{"formula": "MoN", "sg": "P63/mmc", "case": "oxygen substitutional on nitrogen, 1-in-16 replacement", "xc": "PBEsol", "unit-cell edge length a [Å]": 2.833, "lattice constant c [Å]": 11.35, "average nearest-neighbor distance at the 6-coordinate dopant site [Å]": 2.213, "volumetric strain based on volume per atom [%]": 0.344}
{"formula": "ZrN", "sg": "P63/mmc", "case": "Hf substituting for Zr, 5.56% Hf", "xc": "PBEsol", "unit-cell edge length a [Å]": 3.159, "lattice constant c [Å]": 5.442, "average nearest-neighbor distance at the 6-coordinate dopant site [Å]": 2.256, "volumetric strain based on volume per atom [%]": -0.195}
{"formula": "TaNb3C4", "sg": "Pmm2", "case": "V substituting for Ta, 1 in 4", "xc": "PBEsol", "unit-cell edge length a [Å]": 3.110, "unit cell dimension b [Å]": 10.63, "lattice constant c [Å]": 5.387, "average nearest-neighbor distance at the 6-coordinate dopant site [Å]": 2.190, "volumetric strain based on volume per atom [%]": -1.117}
{"formula": "Ge5Si9", "sg": "R3m", "case": "bismuth substitutional on germanium (site 3 of 5), 6.67% Bi substitution", "xc": "PBEsol", "unit-cell edge length a [Å]": 3.915, "lattice constant c [Å]": 67.10, "average nearest-neighbor distance at the 4-coordinate dopant site [Å]": 2.654, "volumetric strain based on volume per atom [%]": 1.412}
{"formula": "Ca2CuAl7", "sg": "P4mm", "xc": "PBEsol", "unit-cell edge length a [Å]": 4.144, "lattice constant c [Å]": 11.35}
{"formula": "face-centered cubic Cu", "case": "gold on a lattice site, 1-in-27 replacement", "xc": "PBE", "unit-cell edge length a [Å]": 3.658, "average nearest-neighbor distance at the 12-coordinate dopant site [Å]": 2.633, "volumetric strain based on volume per atom [%]": 2.067}
{"formula": "CaMgAsBr", "sg": "Pmm2", "xc": "PBE", "unit-cell edge length a [Å]": 4.586, "unit cell dimension b [Å]": 4.758, "lattice constant c [Å]": 6.141}
{"formula": "Sr2AsH", "sg": "P4/mmm", "case": "Si substituting for As, under -1% of biaxial strain in the (001) plane (on the ordered crystal's own axes), 1 in 8", "xc": "PBE", "unit-cell edge length a [Å]": 5.045, "lattice constant c [Å]": 4.089, "average nearest-neighbor distance at the 8-coordinate dopant site [Å]": 3.239, "volumetric strain based on volume per atom [%]": -0.908}
{"formula": "ilmenite-type NiTiO3", "measured": "a = 5.028, c = 13.767 Å (single crystal, 100 K, single-crystal X-ray diffraction)", "xc": "r2SCAN", "unit-cell edge length a [Å]": 5.025, "lattice constant c [Å]": 13.73}
{"formula": "YRu3B2", "sg": "P6/mmm", "case": "C substituting for B, 25% C", "xc": "r2SCAN", "unit-cell edge length a [Å]": 5.480, "lattice constant c [Å]": 2.987, "average nearest-neighbor distance at the 6-coordinate dopant site [Å]": 2.150, "volumetric strain based on volume per atom [%]": -1.157}
{"formula": "Mg3Zn2O5", "sg": "Immm", "case": "arsenic substitutional on oxygen (site 1 of 3), 20% As substitution", "xc": "PBEsol", "unit-cell edge length a [Å]": 2.898, "unit cell dimension b [Å]": 5.496, "lattice constant c [Å]": 15.27, "average nearest-neighbor distance at the 6-coordinate dopant site [Å]": 2.691, "volumetric strain based on volume per atom [%]": 27.61}
{"formula": "fcc Co", "measured": "a = 3.537 Å (alpha, fcc)", "xc": "PBEsol", "unit-cell edge length a [Å]": 3.477}
{"formula": "GdLaO3", "sg": "P3m1", "xc": "PBEsol", "unit-cell edge length a [Å]": 3.810, "lattice constant c [Å]": 5.931, "density [g/cm^3]": 7.662, "avg. NN distance r_NN [Å]": 2.335, "minimum distance between any two atoms [Å]": 2.244}
{"formula": "ScInN2", "sg": "R-3m", "case": "magnesium substitutional on indium, biaxial ε_∥ = +1.6% in (0001) ({111} in cubic indices), 1/7 substitution", "xc": "PBEsol", "unit-cell edge length a [Å]": 3.300, "lattice constant c [Å]": 15.32, "average nearest-neighbor distance at the 6-coordinate dopant site [Å]": 2.321, "volumetric strain based on volume per atom [%]": -0.596}
{"formula": "CoCdAs", "sg": "P4/nmm", "xc": "PBEsol", "unit-cell edge length a [Å]": 4.025, "lattice constant c [Å]": 5.963, "density [g/cm^3]": 8.465, "avg. NN distance r_NN [Å]": 2.504, "minimum distance between any two atoms [Å]": 2.398}
{"formula": "Si2Ge2H", "case": "sheet", "xc": "r2SCAN", "unit-cell edge length a [Å]": 3.907, "thickness between the outermost atoms [Å]": 13.49}